Q: What does rev-vdW-DF2 give for 2H-tungsten diselenide (at a pressure of 1.5 GPa)?
A: The lowest optical phonon at the zone centre (negative if imaginary) is 27.12 cm⁻¹, the mean lattice thermal conductivity at 300 K is 36.17 W/(m K), the lattice thermal conductivity across the c axis at 300 K is 51.88 W/(m K), the lattice thermal conductivity along the c axis at 300 K is 4.741 W/(m K) and the mean lattice thermal conductivity at 300 K with a single isotope of each element is 39.03 W/(m K).
Measurements on WSe2 (P63/mmc) at ambient pressure find a thermal conductivity of 40 W/(m K) (in the basal plane, 295 K, time-domain thermoreflectance) and a thermal conductivity of 2.45 W/(m K) (along c, 295 K, time-domain thermoreflectance).

Q: What does HSE06 give for rhombohedral F6OsRb [R-3]?
A: The volume is 17.5 Å³ per atom.

Q: What does optB88-vdW give for orthorhombic AgInSb [Ima2]?
A: The calculated band gap is 0.00 eV.

Task: estimate the LDA+SOC result for AgSn2 [R-3m].
Answer: formation energy 0.00 eV per atom